{"formula": "Sn5HgSe6", "sg": "C2/m", "case": "Ag substituting for Sn (site 1 of 3), 1 in 15", "xc": "DFT-r2SCAN", "lattice constant a [Å]": 7.244, "lattice constant b [Å]": 12.58, "lattice constant c [Å]": 7.322, "mean distance from the doped site to its 6 nearest neighbours [Å]": 2.978, "change in volume per atom [%]": -0.763}
{"formula": "tetragonal Hf3Si2", "sg": "No. 127", "case": "substitutional Au impurity at the Si site, 1-in-12 replacement", "xc": "vdW-DF2", "substitution energy [eV]": 1.00}
{"formula": "Ga-III", "xc": "r2SCAN-L", "volume [Å³ per atom]": 18.4, "observed": "Ga (Cmcm): volume = 18.63 Å³/atom (220 K, diffraction)"}
{"formula": "rhombohedral CrB2(11-20) surface", "sg": "No. 166", "case": "film thickness 5.8 Å", "xc": "r2SCAN+SOC", "net magnetic moment [μB per atom]": 0.22}
{"formula": "monoclinic IrSi(100) surface", "sg": "No. 14", "case": "film thickness 8.4 Å", "xc": "DFT-r2SCAN", "mean distance to the nearest neighbour [Å]": 2.408, "distance between the film's outermost nuclei [Å]": 6.542, "shortest distance between two atoms [Å]": 2.400}
{"formula": "trigonal Hf2NbS3Te3", "sg": "No. 156", "case": "neutral interstitial Hf, pure-element reservoirs, 36-atom supercell", "xc": "HSE06+D3(BJ)", "remark": "doubtful: it includes the strain energy of another functional's geometry", "formation energy [eV]": -2.56}
{"formula": "rhombohedral CaNi2RuO6", "sg": "No. 146", "case": "substitutional Os impurity at the Ru site, 1-in-4 replacement", "xc": "DFT-r2SCAN", "lattice constant a [Å]": 5.178, "lattice constant c [Å]": 14.04, "mean distance from the doped site to its 6 nearest neighbours [Å]": 1.924, "change in volume per atom [%]": 1.056}
{"formula": "trigonal MgPb2SSe2(11-20) surface", "sg": "No. 156", "case": "film thickness 6.1 Å", "xc": "DFT-HSE06", "ionization potential [eV]": 5.04}
{"formula": "tetragonal IrCo3Ag3Cu", "sg": "No. 115", "case": "neutral Ir antisite on the Cu site, supercell size: 32 atoms", "xc": "DFT (LDA)", "density of states within about 0.4 eV of the Fermi level [states/eV per atom]": 1.117, "spin polarisation near the Fermi level [%]": -53.05, "net spin moment of the cell [μB]": 23.81, "largest spin moment on one atom [μB]": 1.743}
{"formula": "trigonal PbRu2O6(11-20) surface", "sg": "No. 162", "case": "film thickness 10.5 Å", "xc": "r2SCAN+rVV10", "ionization potential [eV]": 5.52}
{"formula": "rhombohedral Nb2Fe3Co", "sg": "No. 166", "xc": "PBEsol+DMFT", "largest lasting moment of a d shell in the paramagnet [μB]": 0.898, "largest instantaneous moment of a d shell [μB]": 2.034}
{"formula": "L12 PtCu3", "case": "substitutional Bi impurity at the Cu site, 1-in-24 replacement", "xc": "DFT-r2SCAN", "lattice constant a [Å]": 3.725, "mean distance from the doped site to its 12 nearest neighbours [Å]": 2.748, "change in volume per atom [%]": 3.425}
{"formula": "orthorhombic Mg8Au3Bi2(010) surface", "sg": "No. 65", "case": "film thickness 14.6 Å", "xc": "DFT-r2SCAN", "surface energy [J/m²]": 0.59}
{"formula": "orthorhombic Ca2Au4AgAl3", "sg": "No. 21", "case": "substitutional Cu impurity at the Au site (site 2 of 3), 1-in-12 replacement", "xc": "DFT-HSE06", "density of states within about 0.4 eV of the Fermi level [states/eV per atom]": 0.344}
{"formula": "monoclinic Pt2AgSe4", "sg": "No. 10", "case": "substitutional Cl impurity at the Se site (next to 1 Ag and 3 Pt), 1-in-16 replacement", "xc": "MACE-MPA-0 (machine-learned potential)", "substitution energy [eV]": 0.40}
{"formula": "Pb4S3Se", "sg": "R-3m", "xc": "DSH", "calculated widest gap near the Fermi level [eV]": 0.663, "calculated gap between filled and empty levels [eV]": 0.663}
{"formula": "tetragonal MgLa3Ag4", "sg": "No. 123", "case": "neutral Mg antisite on the La site (12-fold site), supercell size: 32 atoms", "xc": "DFT-PBEsol", "density of states within about 0.4 eV of the Fermi level [states/eV per atom]": 0.878}
{"formula": "tetragonal Ba2AgSbO6", "sg": "No. 87", "case": "neutral O-site vacancy (5-fold site), pure-element reservoirs, 50-atom supercell", "xc": "BEEF-vdW", "remark": "doubtful: it includes the strain energy of another functional's geometry", "formation energy [eV]": 1.38}
{"formula": "TcP3", "sg": "Pnma", "xc": "DFT (LDA)", "remark": "doubtful: it includes the strain energy of another functional's geometry", "formation energy [eV per atom]": -0.54}
{"formula": "monoclinic CsAsH", "sg": "No. 12", "xc": "DFT-HSE06", "calculated smallest direct gap [eV]": 1.531, "hole mass (harmonic mean over directions) [m_e]": 0.569}
{"formula": "orthorhombic TaSe2", "sg": "No. 64", "case": "isolated sheet, N = 3 layers", "xc": "r2SCAN+D3(BJ)", "cleavage energy [J/m²]": 0.43}
{"formula": "trigonal Zr2N", "sg": "No. 164", "xc": "DFT-r2SCAN", "density of states within about 0.4 eV of the Fermi level [states/eV per atom]": 0.729}
{"formula": "tetragonal YCu2Ga2", "sg": "No. 139", "case": "neutral Cu-site vacancy, supercell size: 25 atoms", "xc": "DFT-r2SCAN", "density of states within about 0.4 eV of the Fermi level [states/eV per atom]": 0.495}
{"formula": "orthorhombic ordered Sc3Ga0.5Al0.5", "sg": "No. 38", "xc": "DFT-PBEsol", "volume [Å³ per atom]": 20.6}
{"formula": "ZrS", "case": "thin (100)-oriented layer, thickness ≈ 9 Å", "xc": "HISS", "density of states within about 0.2 eV of the Fermi level [states/eV per atom]": 0.406}
{"formula": "triclinic Sr3OsO6", "sg": "No. 2", "xc": "OFR2", "density of states within about 0.4 eV of the Fermi level [states/eV per atom]": 0.342, "spin polarisation near the Fermi level [%]": 82.34, "largest spin moment on one atom [μB]": 1.308}
{"formula": "BaAu2GaGe", "sg": "I-4m2", "xc": "SevenNet-0 (machine-learned potential)", "elastic constant C44 [GPa]": 18.08, "Poisson's ratio (Hill average)": 0.390}
{"formula": "rhombohedral Nb2Mn3Pt", "sg": "No. 166", "case": "substitutional Au impurity at the Pt site, 1-in-4 replacement", "xc": "DFT-r2SCAN", "substitution energy [eV]": 1.50}
{"formula": "monoclinic Pt2AuAg8(100) surface", "sg": "No. 12", "case": "film thickness 14.0 Å", "xc": "DFT-r2SCAN", "calculated band gap [eV]": 0.00}
{"formula": "Sc2RhZn", "sg": "Fm-3m", "case": "neutral Sc-on-Zn antisite, 32-atom cell, from the pure elements", "xc": "PET-OMAD-S (machine-learned potential)", "formation energy [eV]": 1.46}
{"formula": "trigonal IrPd2Te6", "sg": "No. 162", "case": "neutral Pd-site vacancy, supercell size: 27 atoms", "xc": "DFT-HSE06", "density of states within about 0.4 eV of the Fermi level [states/eV per atom]": 0.280}
{"formula": "monoclinic BaAu3Si", "sg": "No. 12", "case": "substitutional Hf impurity at the Ba site, 1-in-6 replacement", "xc": "SOGGA", "density of states within about 0.4 eV of the Fermi level [states/eV per atom]": 0.386}